formula; symmetry; system; method; result; measured
Rb2WSe4; Pnma; -; r2SCAN+rVV10; calculated smallest direct gap 1.55 eV; -
chromium orthovanadate-III; -; -; r2SCAN+U; "average linear thermal expansion coefficient at 300 K from r2SCAN+U in the full quasi-harmonic approximation 4.4 10⁻⁶/K; proportion of the positive part of the thermal expansion coefficient α at 300 K cancelled by phonons with Grüneisen parameter γ < 0, from r2SCAN with a Hubbard U correction 4 %"; -
Nb1 Se1 Ta1; P4/nmm; -; r2SCAN+D4; volume per atom 19 Å^3/atom; -
Al2 N1 Nb3(310) slab; P4132; -; r2SCAN; surface formation energy 2.3 J m⁻²; -
Ga2 Mg3 O6; Pmc21; -; r2SCAN; "ρ 4.88 g/cm3; E_compound − E_competing phases 85 meV/atom; crystal binding energy relative to isolated atoms 5.05 eV per atom"; -
K1 S2 Zr1; R-3m; -; r2SCAN+rVV10; "shear modulus 40 GPa; elastic modulus (E) 100 GPa"; -
In2 Mg1 Nd3(01-14) slab; P-3m1; -; r2SCAN; surface formation energy 0.9 J m⁻²; -
B20 RuGe; P213; -; r2SCAN; r2SCAN-calculated ε_inf 42.18; -
Ag1 In1 Se4 Si1; I-4; -; r2SCAN+rVV10; "ρ 5.29 g/cm3; E_compound − E_competing phases -3 meV/atom; crystal binding energy relative to isolated atoms 3.57 eV per atom"; -
Al1 Co4 Fe1; C2/m; -; r2SCAN, with faces that a learned potential relaxed and DFT didn't; E_form of a 5 nm particle from MLFF-relaxed slabs not re-relaxed in DFT 0.025 eV per atom; -
Be1 P2 Sn1; I-42d; S interstitial (S_i); r2SCAN, against HSE06's band edges; "defect donor level below the conduction band edge 1.44 eV; ionisation energy of the defect's deepest level with respect to the closer band edge 0.20 eV"; -
Bi1 Pd1; Cmc21; -; r2SCAN; volume per atom 21 Å^3/atom; volume 20.90 Å³/atom (diffraction)